DFT results

monoclinic Ba3B2N4 (C2/m, monoclinic) by GGA-PBE -> magnetic moment 0.0 μB per atom
tetragonal NaFeO2 (sodium iron oxide) (I-42d, tetragonal) by r2SCAN+U+rVV10 -> magnetic moment 0.0 μB per atom [lab value: NaFeO2 (R-3m): saturation moment per atom = 1.25 μB (in a saturating field, pulsed-field magnetization to 25 T)]
orthorhombic ZrTi2N3I3 (Pmmn, orthorhombic) by r2SCAN+rVV10 -> magnetic moment 0.0 μB per atom
rhombohedral CaPbFe2O6 (calcium lead iron oxide) (R32, rhombohedral) by r2SCAN+rVV10 -> magnetic moment 0.0 μB per atom
orthorhombic Hf-Ir-Be compound HfIrBe (Pnma, orthorhombic) by r²SCAN -> magnetic moment 0.0 μB per atom
rhombohedral KHoS2 (potassium holmium sulfide) (R-3m, rhombohedral) by r2SCAN+rVV10 (remark: 4f moments left out) -> magnetic moment 0.0 μB per atom
orthorhombic KMnO2 (potassium manganese oxide) (Pmn2_1, orthorhombic) by PBE0 -> magnetic moment 0.0 μB per atom
CaAlTaO5 (C2/c) by HSE -> magnetic moment 0.0 μB per atom
orthorhombic CsLiWBr6 (cesium lithium tungsten bromide) (Pmmm, orthorhombic) by r2SCAN+rVV10 -> magnetic moment 0.0 μB per atom
rhombohedral Cs4Mn3Br12 (cesium manganese bromide) (R-3m, rhombohedral) by r2SCAN+U (remark: the magnetic order is undecided) -> magnetic moment 0.7 μB per atom
tetragonal Na3CoO4 (sodium cobalt oxide) (I-42m, tetragonal) by GGA-PBE -> magnetic moment 0.0 μB per atom
monoclinic CuAuI2 (copper gold iodide) (P2_1/m, monoclinic) by r2SCAN+rVV10 -> magnetic moment 0.0 μB per atom